Formula  Symmetry  System  Theory  Result  observed
CHfN$_{2}$Zr$_{2}$  P3m1  at 4 GPa  PBE  DOS(E$_{F}$) 0.310 states/eV per atom  -
Cr$_{2}$HfN$_{4}$Zr  P2/m  -  revPBE  density of states N(E) averaged over approximately E$_{F}$ ± 0.2 eV 0.234 states/eV per atom; near-E$_{F}$ spin polarization -69.51 %; maximum atom-resolved spin moment 2.272 Bohr magnetons  -
Y3Au3Sb4  I-43d  -1.2% biaxial strain in the (001) plane  PBEsol  conduction-band effective mass 0.25 m_0  -
GaTe  -  sheet  PBEsol  CBM depth below vacuum 3.82 eV  -
B1 sodium bromide  -  +2% uniaxial strain along [001]  PBE  E$_{strain}$ 0.810 meV/atom; uniaxial stress (tension positive) 0.635 GPa  -
Bi$_{2}$GaInO$_{6}$  P$\bar{6}$m2  -  MACE-MPA-0 (machine-learned potential)  G$_{VRH}$ 44.76 GPa; isotropic Young's modulus in the Voigt–Reuss–Hill (VRH) scheme 120.9 GPa; elastic modulus C$_{11}$ 174.7 GPa; elastic modulus C$_{12}$ 110.4 GPa; elastic modulus C$_{13}$ 113.1 GPa; elastic modulus C$_{33}$ 188.2 GPa  -
NbO$_{5}$Ta  Pm  +1% uniaxial strain along [001]  PBEsol  reciprocal of the direction-averaged inverse hole effective mass 1.876 m_0  -
NiSi2  Fm-3m  +1% biaxial strain in the (001) plane  PET-MAD-S 1.6 (machine-learned potential)  E$_{strain}$ 2.097 meV/atom; mean biaxial stress (tension positive) 2.601 GPa  -
CHf$_{5}$N$_{4}$  R$\bar{3}$m  -  r2SCAN  density of states N(E) averaged over approximately E$_{F}$ ± 0.2 eV 0.280 states/eV per atom  -
Au$_{2}$Bi  P6$_{3}$/mmc  -  PBE+D3  volume per atom 21.8 Å³/atom  Au2Bi (Fd-3m): volume 20.87 Å³/atom (diffraction)
GaAlBN3  Cm  at 8 GPa  HSE06@PBE  computed energy gap 2.73 eV  -
HfN$_{6}$Ti$_{4}$Zr  C2/m  -  optB88-vdW  density of states N(E) averaged over approximately E$_{F}$ ± 0.4 eV 0.384 states/eV per atom  -